Simulation summary

| Compound | Symmetry | System | Method | Result | experiment |
|---|---|---|---|---|---|
| cubic Cu2ZnO4 | Fd-3m | start: HSE06 | G₀W₀@HSE06 | QP energy gap E_g from HSE06-based G0W0 2.26 eV; spin-conserving E_g^dir (G0W0/HSE06) 2.74 eV; energy separation between spin-up and spin-down conduction band minima from one-shot GW on HSE06 2.82 eV; VBM spin splitting (G0W0, HSE06 starting point) 0.00 eV | - |
| ZnGa2As2 | P63/mmc | - | r²SCAN+rVV10 | atomic volume 20.8 Å³/atom | - |
| AlAsO4 | I-4 | - | the RPA on two polymorphs (on r²SCAN's orbitals) | ΔE_RPA (this structure minus the other) 20 meV per atom | - |
| manganochromite (MnCr2O4) | - | - | DFT (r2SCAN) | theoretical band gap 2.20 eV | band gap 2.5 eV (single crystal, 10 K, optical conductivity onset from reflectivity) |